Computed values

At the r2SCAN meta-GGA level, Al2NP [Pmc21] shows a volume of 14.7 Å³/atom.
According to PET-OMAD-S (machine-learned potential), TaSiC2 [Pm] has a volume of 12.2 Å³/atom.
At the MACE-MPA-0 (machine-learned potential) level, TiNiSi4 [P2/c] shows a volume of 13.3 Å³/atom.
According to SevenNet-l3i5 (machine-learned potential), PbGeSiO6 [P2] has a volume of 18.3 Å³/atom.
At the RPBE level, Ti2RuFeO6 [R3] shows a volume of 10.8 Å³/atom.
According to PET-OMat-S (machine-learned potential), ordered Ge0.8Si0.2 [C2/m] (ε_biax = -0.8% in the (100) plane) has a volume of 22.8 Å³/atom.
At the r2SCAN+D3(BJ) level, sodium peroxide [Immm] (ε_biax = -1.2% in the (010) plane) shows a volume of 12.6 Å³/atom. Experiment gives unstrained NaO (P-62m) a volume of 12.40 Å³/atom (diffraction).
According to revPBE, AgInAu2Sn [P3m1] (at 6 GPa) has a volume of 21.7 Å³/atom.
At the SevenNet-l3i5 (machine-learned potential) level, cesium hexachlororhenate [Fm-3m] shows a volume of 33.4 Å³/atom. Experimentally, it has a volume of 29.96 Å³/atom (diffraction).
According to DFT (PBE), Na3In [I4/mmm] (4 GPa) has a volume of 24.8 Å³/atom.
At the DFT (PBEsol) level, ordered Hf0.5Ti0.5C [P-6m2] shows a volume of 11.0 Å³/atom.
At the vdW-DF-cx level, gold [Fm-3m] shows a volume of 17.2 Å³/atom. As measured, Au (Fm-3m) has a volume of 16.96 Å³/atom (diffraction).
According to DFT (PBEsol), ZnNi3O4 [R-3m] (ε_biax = +2% in the (0001) plane) has a volume of 9.1 Å³/atom.
According to DFT (PBE), rock-salt titanium nitride has a volume of 9.6 Å³/atom. In experiments on it, the volume is 9.49 Å³/atom (diffraction).
According to DFT (PBE), Bi4NO4Br [C2/m] (uniaxial strain ε = -3% along [010]) has a volume of 19.6 Å³/atom.
According to DFT (PBE), NbCrN [P4/nmm] has a volume of 11.2 Å³/atom. Experimentally, NbCrN (P4/nmm) has a volume of 11.36 Å³/atom (diffraction).
At the PET-OMat-S (machine-learned potential) level, CaPbTi2S6 [P4/mmm] shows a volume of 21.5 Å³/atom.
At the MACE-MPA-0 (machine-learned potential) level, TaSbO5 [P2/m] (ε_biax = +1.6% in the (001) plane) shows a volume of 14.5 Å³/atom.
At the DFT (PBEsol) level, VTi3Si3Ge [Pm] shows a volume of 14.4 Å³/atom.
According to PBEsol+D3(BJ), RbAgS [P4/nmm] has a volume of 22.9 Å³/atom.
According to GFN1-xTB (tight binding), beta-Ga2O3 [C2/m] (+1% uniaxial strain along [010]) has a volume of 11.2 Å³/atom. In the lab, unstrained Ga2O3 (C2/m) shows a volume of 10.44 Å³/atom (273 K, diffraction).
At the MACE-MPA-0+D3(BJ) (machine-learned potential) level, Si3P4 [P63/m] (2 GPa) shows a volume of 20.0 Å³/atom.
At the PBE+D3(BJ) level, WMoS3Se [P3m1] shows a volume of 17.9 Å³/atom.
According to PET-OMat-S (machine-learned potential), Li7NbO6 [R3] has a volume of 9.5 Å³/atom.
According to rVV10, ScGe2SbTe5 [P3m1] (ε_biax = -0.8% in the (0001) plane) has a volume of 30.2 Å³/atom.
At the DFT-LDA level, PbO [Pmn21] (+1.5% biaxial strain in the (010) plane) (remark: doubtful) shows a volume of 17.8 Å³/atom. As measured, unstrained PbO (P4/nmm) has a volume of 19.65 Å³/atom (30 K, diffraction).
According to PET-OMat-S (machine-learned potential), HfGe2NbO8 [C222] (uniaxial strain ε = -1.2% along [010]) has a volume of 12.7 Å³/atom.
According to PBE+D2, wurtzite gallium phosphide [P63mc] (ε_biax = +1% in the (0001) plane) has a volume of 20.2 Å³/atom. As measured, unstrained GaP (F-43m) has a volume of 20.24 Å³/atom (diffraction).
At the AM05 level, CsBaI3 [Pm-3m] shows a volume of 57.3 Å³/atom.
According to DFT (PBEsol), gold(I) oxide [Pn-3m] (remark: doubtful) has a volume of 17.1 Å³/atom.
At the DFT (PBE) level, LaFe3Sn2 [P6/mmm] (ε_biax = -0.8% in the (0001) plane) shows a volume of 19.2 Å³/atom.
According to MACE-MPA-0 (machine-learned potential), Pb2CGe [P63mc] (uniaxial strain ε = +1.2% along [1-100]) has a volume of 25.1 Å³/atom.